We ran MACE-MPA-0 (machine-learned potential) on tetragonal Ti2CaSrO6 in I-42m, tetragonal (remark: without LO-TO splitting) and found that its highest phonon wavenumber at q = 0 (without LO–TO splitting) is 801 cm-1.
When rock-salt silver monobromide (+0.5% isotropic strain within the (111) plane) is calculated with DFT (PBEsol), the V/N is 22.9 Å3/atom. In the lab, unstrained AgBr (Fm-3m) shows a volume of 24.04 Å³/atom (diffraction).
When trigonal Al2InSb3 in P3m1, trigonal (P = 1.5 GPa) is calculated with HSEsol, the computed minimum direct energy gap is 1.481 eV.
When monoclinic Mo2S3Se in Pm, monoclinic is calculated with DFT-LDA (remark: doubtful: it includes the strain energy of another functional's geometry), the ΔE_f is -1.00 eV/atom.
When Si3GeSn2 in Imm2 is calculated with SCAN, the DOS within ~0.2 eV of E_F is 0.047 states/eV per atom.
When hexagonal trisodium antimonide in P6_3/mmc, hexagonal ((11-20) plane strained biaxially by +2.4%, remaining dimensions unchanged) is calculated with DFT-LDA, the computed electronic band gap is 0.22 eV. Experiment gives Na3Sb (hexagonal, P63/mmc) a band gap of 1.1 eV (n-type photocathode).
We ran MACE-MPA-0 (machine-learned potential) on Ta2O5 in Cmmm (started as P2/m) and found that its ΔE_f is -3.04 eV/atom. Experiment gives Ta2O5 (phase not stated) a formation enthalpy of -2090 kJ/mol (298 K).
When monoclinic NbTaO5 in P2_1/m, monoclinic (shear strain of +1.5% between the [001] and [010] directions) is calculated with DFT (PBEsol), the average nearest-neighbor distance is 1.887 Å, the shortest O nearest-neighbour distance is 1.799 Å and the longest O bond length in the first coordination shell is 2.193 Å.
We ran HSE06@PBE on trigonal Ge2Bi2Te5 (-0.5% isotropic strain within the (0001) plane) and found that its computed electronic band gap is 0.99 eV.
When rhombohedral BiK4PCl12 in R-3m, rhombohedral is calculated with PW91 (remark: doubtful: it includes the strain energy of another functional's geometry), the ΔE_f is -1.40 eV/atom.
When monoclinic Nb3TaP4 in C2/m, monoclinic is calculated with DFT (PBEsol), the ΔE_f is -0.65 eV/atom.
We ran DFT (PBE) on CdNiO2 in R-3m and found that its maximum local spin moment is 1.559 μB.
We ran DFT (r2SCAN) on GaBO2S in Ima2 (+3.6% shear strain between [010] and [001]) and found that its computed minimum direct energy gap is 2.785 eV.
When rhombohedral PdCo2V in R-3m, rhombohedral is calculated with DFT (PBE), the lattice parameter a is 5.227 Å and the unit-cell edge length c is 18.74 Å.
We ran DFT (PBE) on perovskite potassium zinc trifluoride in Pm-3m, cubic and found that its conduction-band effective mass is 0.45 m0.
When stishovite (SiO2) in P42/mnm is calculated with DFT (PBE), the Hill shear modulus is 201.6 GPa, the E_Hill is 484.3 GPa, the elastic stiffness c11 is 391.4 GPa, the elastic stiffness c12 is 164.4 GPa and the elastic stiffness c13 is 176.3 GPa. When SiO2 (P42/mnm) is measured, the shear modulus is 220 GPa (ultrasonic sound velocities), the Young's modulus is 536.2 GPa (stishovite), the C11 is 453 GPa (stishovite (rutile structure), 298 K), the C12 is 211 GPa (stishovite (rutile structure), 298 K) and the C13 is 203 GPa (stishovite (rutile structure), 298 K).
When C15 Ni2Sc (+0.5% isotropic strain within the (001) plane) is calculated with DFT (PBEsol), the crystal density is 6.790 g/cm^3, the average nearest-neighbor distance is 2.543 Å, the shortest Ni nearest-neighbour distance is 2.408 Å, the longest Ni bond length in the first coordination shell is 2.421 Å and the strain perpendicular to the (001) plane is -0.562 %.
We ran WC on monoclinic WSnO5 in Pm, monoclinic (+2.4% uniaxial strain parallel to [100]) and found that its computed electronic band gap is 0.75 eV.
We ran r2SCAN+SOC on orthorhombic Nb3CaBa2O9 in Cmmm, orthorhombic (+2% uniaxial strain parallel to [100]) and found that its DOS within ~0.4 eV of E_F is 0.241 states/eV per atom.
When monoclinic NbTa3Se10 in Pm, monoclinic is calculated with DFT (PBEsol), the crystal density is 6.144 g/cm^3, the average nearest-neighbor distance is 2.473 Å, the lattice parameter a is 5.001 Å, the lattice parameter b is 5.034 Å, the unit-cell edge length c is 15.31 Å and the angle between the a and c axes of the conventional cell is 90.49 °.
We ran DFT (PBE) on cubic MnNa8P4 in Fd-3m, cubic and found that its maximum local spin moment is 2.540 μB.
We ran DFT (r2SCAN) on NbAl in P4/mmm and found that its V/N is 16.7 Å3/atom.
When orthorhombic Nb3Hf2 in Fmmm, orthorhombic is calculated with DFT (PBE), the longest Nb bond length in the first coordination shell is 3.476 Å.
When hexagonal Ni3Ca3Sr4 in P6_3mc, hexagonal is calculated with DFT (PBE), the maximum local spin moment is 0.000 μB.
When orthorhombic Ga8PAs6Sb in Pmm2, orthorhombic ((001) plane strained biaxially by +2%, remaining dimensions unchanged) is calculated with DFT (PBEsol), the E_strained − E_unstrained is 8.119 meV per atom and the average in-plane stress (tensile positive) is 2.848 GPa.
We ran BLYP on rhombohedral SnAl2BaO6 in R3, rhombohedral (remark: doubtful: it includes the strain energy of another functional's geometry) and found that its ΔE_f is -2.51 eV/atom.
We ran SevenNet-0 (machine-learned potential) on tetragonal Nb2TaVN4 in P4/mmm, tetragonal and found that its V/N is 10.5 Å3/atom.
When tetragonal MgKP in P4/nmm, tetragonal (-3% isotropic strain within the (110) plane) is calculated with DFT (PBEsol), the wavenumber of the lowest-lying optical phonon at the Brillouin zone centre (negative if imaginary) is 104.1 cm-1, the average ε_∞ is 6.075 and the isotropically averaged refractive index n(λ → ∞) is 2.465.
When monoclinic CrNaSe2 in C2/m, monoclinic is calculated with hybrid DFT (HSE06) (remark: not the ground state), the computed electronic band gap is 1.34 eV.
When rhombohedral AlGaIr4Be2 in R-3m, rhombohedral (+1.6% isotropic strain within the (0001) plane) is calculated with PET-OMat-S (machine-learned potential), the E_strained − E_unstrained is 7.513 meV per atom and the average in-plane stress (tensile positive) is 5.884 GPa.
We ran PET-MAD-S 1.6+D3(BJ) (machine-learned potential) on Cu2ZnSnSe4 in I-42m (-0.8% uniaxial strain along [100]) and found that its V/N is 22.7 Å3/atom. Experimentally, unstrained Cu2ZnSnSe4 (I-42m) has a volume of 22.93 Å³/atom (diffraction).
We ran DFT (PBEsol) on tetragonal AlCoRuTa in P4mm, tetragonal (P = 4 GPa) and found that its wavenumber of the lowest-lying optical phonon at the Brillouin zone centre (negative if imaginary) is 147.7 cm-1.